Computed values

When Mn2B (I4/mcm) is measured, a = 5.148, c = 4.208 Å (diffraction). CuAl2-type dimanganese boride was studied in HSE06+D3, where its length of lattice vector a equals 5.327 Å and its unit-cell parameter c equals 4.621 Å.
When MnO (Fm-3m) is measured, the ordered moment is 5 μB (for Mn, neutron diffraction). Within GGA-PBE, B1 manganese monoxide is found to have a local spin moment on Mn of 4.04 μB.
Within MS2, pyrochlore yttrium dititanate (remark: without LO-TO splitting) is found to have a highest Γ-point phonon frequency of 781 1/cm.
Within AM05, Li$_{2}$MoO$_{3}$(TeO$_{3}$) [#14] is found to have a length of lattice vector a of 5.362 Å, a b of 13.178 Å, a unit-cell parameter c of 8.474 Å and a beta of 124.85 °.
CaZn$_{2}$P$_{2}$ [#164] (based on the r2SCAN crystal structure) was studied in an optimally tuned hybrid with spin-orbit coupling, where its computed E$_{g}$ equals 1.53 eV.
When KEuPSe4 (P21/m) is measured, a = 6.847, b = 6.952, c = 9.044 Å (crystal structure refinement, on the paper's own axes). Within revPBE+D3, KEuPSe4 [P21/m] is found to have a length of lattice vector a of 6.634 Å, a b of 6.817 Å, a unit-cell parameter c of 8.960 Å and a beta of 108.97 °.
Within rev-vdW-DF2, szomolnokite (FeSO4·H2O) [C2/c] is found to have a local spin moment on Fe of 3.33 μB.
A15 Nb$_{3}$Ir was studied in r2SCAN+rVV10, where its magnetic moment per atom equals 0.00 Bohr magnetons per atom.
chalcostibite copper antimony disulphide (lattice parameters and atomic positions from r2SCAN+rVV10) was studied in r2SCAN+rVV10 with independent particles and HSE06's gap, where its high-frequency dielectric constant ε$_{∞}$ equals 11.2.
In experiments on Cs2AgBiBr6 (Fm-3m), the highest zone-centre phonon is 175 cm⁻¹ (single crystal, Raman spectroscopy at 532 nm). cubic CABB was studied in AM05 (remark: without LO-TO splitting), where its highest Γ-point phonon frequency equals 165 1/cm.
CsLu$_{7}$Se$_{11}$ [#64] was studied in DFT-LDA, where its computed E$_{g}$^dir equals 1.21 eV.
ilmenite sodium bismuthate(V) [#148] (based on the r2SCAN crystal structure) was studied in G0W0 from HSE06, where its computed E$_{g}$^dir equals 3.61 eV.